Within r²SCAN, trigonal ordered Mg₀.₅Cd₀.₅S₀.₅Se₀.₅ (#156) (-0.8% equibiaxial strain in (101̄0)) is found to have an energy difference ΔE with respect to the unstrained lattice of 0.753 meV atom⁻¹ and an average in-plane stress (tensile positive) of -0.601 GPa.
Within rVV10, MgS (F-43m) (remark: doubtful: it includes the strain energy of another functional's geometry) is found to have a relative energy (rocksalt phase = 0) of 0.80 meV atom⁻¹.
ZnSnO2 (Pm) was studied in PBEsol, where its lattice parameter a equals 3.505 Å, its cell parameter along the b axis equals 3.386 Å, its lattice parameter c equals 5.176 Å, its ρ equals 6.028 g/cc, its mean nearest-neighbour distance equals 2.008 Å and its ∠(a, c) of the conventional cell equals 104.3 degrees.
Within LDA, 1T-PtSe2 (P-3m1) (-2.25% biaxial strain in the (0001) plane) is found to have a softest optical mode frequency at q = 0 (negative if unstable) of 169.8 cm^-1.
Within PBEsol, orthorhombic Al₄VNbSc₂Sb₄ (#21) (+0.8% equibiaxial strain in (010)) is found to have a density of states within about 0.4 eV of the Fermi energy of 0.544 states/eV per atom, an energy difference ΔE with respect to the unstrained lattice of 1.505 meV atom⁻¹ and an average in-plane stress (tensile positive) of 1.643 GPa.
wolframite-type gallium tantalate (#13) was studied in HSE06@PBE, where its computed band-gap energy equals 5.28 eV. In experiments on GaTaO4 (P2/c), the band gap is 4.61 eV (powder, diffuse reflectance).
Within BLYP, VNbSe4 (Pmma) is found to have a net spin moment of 0.31 Bohr magnetons per atom.
HfZrGeSiO8 (I-4) (+2.25% uniaxial strain along [100]) was studied in PBE, where its lattice parameter c equals 10.55 Å, its ρ equals 6.629 g/cc, its mean nearest-neighbour distance equals 1.805 Å, its shortest bond length from Zr to its first coordination sphere equals 2.197 Å, its longest center-to-vertex distance in the Zr coordination polyhedron equals 2.259 Å and its ⟨ε⊥⟩ equals -0.711 %.